compound; space group; theory; remark; result; observed
Mg2FeRh3S8 (magnesium iron rhodium sulfide); #160; r2SCAN meta-GGA; -; magnetization M 0.00 μB/atom; -
Cu2CdSiS4; Pmn21; DD-r2SCANH with spin-orbit coupling; -; theoretical E_g 2.55 eV; band gap 2.45 eV (orthorhombic)
TaSeS; R3m; r2SCAN meta-GGA; the magnetic order is undecided; magnetization M 0.24 μB/atom; -
InCl; Pnma; DFT (PBE); -; atomic volume 31.4 Å^3/atom; InCl (P213): volume 29.56 Å³/atom (diffraction)
LiBe2BO4; #121; r2SCAN meta-GGA; -; E_f -2.73 eV atom⁻¹; -
Mn-Ni-Sn compound MnNi4Sn; #216; r2SCAN meta-GGA; -; "crystallographic density D_x 8.90 g cm⁻³; E_coh 4.29 eV atom⁻¹; density of states at the Fermi energy 0.91 per eV per atom"; -
CsCuNpS3 (cesium copper neptunium sulfide); #63; r2SCAN meta-GGA; -; magnetization M 0.50 μB/atom; -
FrAcSiS4; #19; HSEsol; -; atomic volume 29.3 Å^3/atom; -
BaY2TiO6 (barium yttrium titanium oxide); #4; r2SCAN meta-GGA; -; magnetization M 0.00 μB/atom; -
Cs3YF6 (cesium yttrium fluoride); #148; HSE06 hybrid DFT; -; theoretical smallest direct gap 8.32 eV; -
Ba2TiSnO6; Fm-3m; HSEsol; -; "theoretical smallest direct gap 4.85 eV; theoretical band-gap energy (incl. SOC) 4.79 eV; crystallographic density D_x 6.89 g cm⁻³; energy above the convex hull of competing phases -3 meV/atom"; -
SrTaF7 (strontium tantalum fluoride); #11; HSE06 hybrid DFT; -; theoretical smallest direct gap 7.98 eV; -